{"formula": "La2MnFeSi2", "sg": "P-4m2", "xc": "GGA-PBEsol", "density [g/cm³]": 6.332, "mean distance to the nearest neighbour [Å]": 2.572, "mean distance from Fe to its 4 nearest neighbours [Å]": 2.343, "mean distance from Mn to its 4 nearest neighbours [Å]": 2.343}
{"formula": "Lu2Sc2AsP3", "sg": "I4/mmm", "xc": "GGA-PBE", "density [g/cm³]": 6.146, "mean distance to the nearest neighbour [Å]": 2.722, "lattice constant a [Å]": 5.472, "lattice constant c [Å]": 10.97, "mean distance from P to its 6 nearest neighbours [Å]": 2.733, "mean distance from As to its 6 nearest neighbours [Å]": 2.752}
{"formula": "Ge2HfO8Zr", "sg": "I-4", "xc": "GGA-PBEsol", "density [g/cm³]": 7.293, "mean distance to the nearest neighbour [Å]": 1.838, "lattice constant a [Å]": 4.855, "lattice constant c [Å]": 10.49, "mean distance from Hf to its 8 nearest neighbours [Å]": 2.179, "mean distance from Zr to its 8 nearest neighbours [Å]": 2.196}
{"formula": "AgLi4Na3S4", "sg": "P-43m", "xc": "GGA-PBE", "density [g/cm³]": 2.373, "mean distance to the nearest neighbour [Å]": 2.655, "lattice constant a [Å]": 6.153, "mean distance from Na to its 4 nearest neighbours [Å]": 2.673, "mean distance from Ag to its 4 nearest neighbours [Å]": 2.637}
{"formula": "CrW3", "sg": "Fm-3m", "xc": "GGA-PBE", "density [g/cm³]": 16.60, "mean distance to the nearest neighbour [Å]": 2.696, "lattice constant a [Å]": 6.227, "mean distance from Cr to its 8 nearest neighbours [Å]": 2.696, "mean distance from W to its 8 nearest neighbours [Å]": 2.696}
{"formula": "B6Ba3GeO16Sn", "sg": "P1", "xc": "GGA-PBEsol", "density [g/cm³]": 4.669, "mean distance to the nearest neighbour [Å]": 1.608, "lattice constant a [Å]": 5.111, "lattice constant b [Å]": 7.700, "lattice constant c [Å]": 8.788, "mean distance from Ge to its 4 nearest neighbours [Å]": 1.772}
{"formula": "As8NiPt3", "sg": "R-3", "xc": "GGA-PBEsol", "density [g/cm³]": 9.956, "mean distance to the nearest neighbour [Å]": 2.415, "lattice constant a [Å]": 8.375, "lattice constant c [Å]": 10.24, "mean distance from Pt to its 6 nearest neighbours [Å]": 2.490, "mean distance from Ni to its 6 nearest neighbours [Å]": 2.397}
{"formula": "behierite (BO4Ta)", "xc": "GGA-PBE", "density [g/cm³]": 7.795, "mean distance to the nearest neighbour [Å]": 1.578, "lattice constant a [Å]": 6.280, "lattice constant c [Å]": 5.526, "mean distance from Ta to its 8 nearest neighbours [Å]": 2.087, "experiment": "density = 7.86 g/cm³ (behierite), a = 6.213, c = 5.486 Å (diffraction)"}
{"formula": "AlGaH6", "sg": "Imma", "xc": "GGA-PBE", "density [g/cm³]": 1.753, "mean distance to the nearest neighbour [Å]": 1.738, "lattice constant a [Å]": 6.477, "lattice constant b [Å]": 6.522, "lattice constant c [Å]": 9.214, "mean distance from Al to its 6 nearest neighbours [Å]": 1.736}
{"formula": "Sb2Se2Sn2Te3", "sg": "Cm", "xc": "GGA-PBEsol", "density [g/cm³]": 6.165, "mean distance to the nearest neighbour [Å]": 2.870, "lattice constant a [Å]": 13.43, "lattice constant b [Å]": 6.019, "lattice constant c [Å]": 9.456, "β of the conventional cell [°]": 133.9}
{"formula": "Rb2AgBiBr6", "sg": "P4/mmm", "xc": "GGA-PBEsol", "density [g/cm³]": 4.509, "mean distance to the nearest neighbour [Å]": 2.949, "lattice constant a [Å]": 5.595, "lattice constant c [Å]": 11.38, "mean distance from Rb to its 17 nearest neighbours [Å]": 4.149}
{"formula": "Nb4S3Se4Te", "sg": "Cm", "xc": "r2SCAN+D3(BJ)", "density [g/cm³]": 5.750, "mean distance to the nearest neighbour [Å]": 2.531, "lattice constant a [Å]": 26.35, "lattice constant b [Å]": 3.440, "lattice constant c [Å]": 5.955, "β of the conventional cell [°]": 102.7}
{"formula": "scheelite-type CaO4W", "xc": "GGA-PBE", "density [g/cm³]": 5.875, "mean distance to the nearest neighbour [Å]": 1.919, "lattice constant a [Å]": 5.315, "lattice constant c [Å]": 11.52, "mean distance from W to its 4 nearest neighbours [Å]": 1.809, "experiment": "density = 6.06 g/cm³ (phosphor), a = 5.245, c = 11.381 Å (298 K, diffraction)"}
{"formula": "Te2Se", "sg": "C2", "xc": "PBE+D3(BJ)", "density [g/cm³]": 6.398}
{"formula": "C3Ti2V", "sg": "Immm", "xc": "GGA-PBEsol", "density [g/cm³]": 5.337, "mean distance to the nearest neighbour [Å]": 2.104, "lattice constant a [Å]": 2.990, "lattice constant b [Å]": 4.231, "lattice constant c [Å]": 8.986, "mean distance from Ti to its 6 nearest neighbours [Å]": 2.124}
{"formula": "Sn2SiGeO8", "sg": "Imm2", "xc": "GGA-PBE", "density [g/cm³]": 5.987, "mean distance to the nearest neighbour [Å]": 1.876, "mean distance from Ge to its 6 nearest neighbours [Å]": 1.951, "mean distance from Si to its 6 nearest neighbours [Å]": 1.859}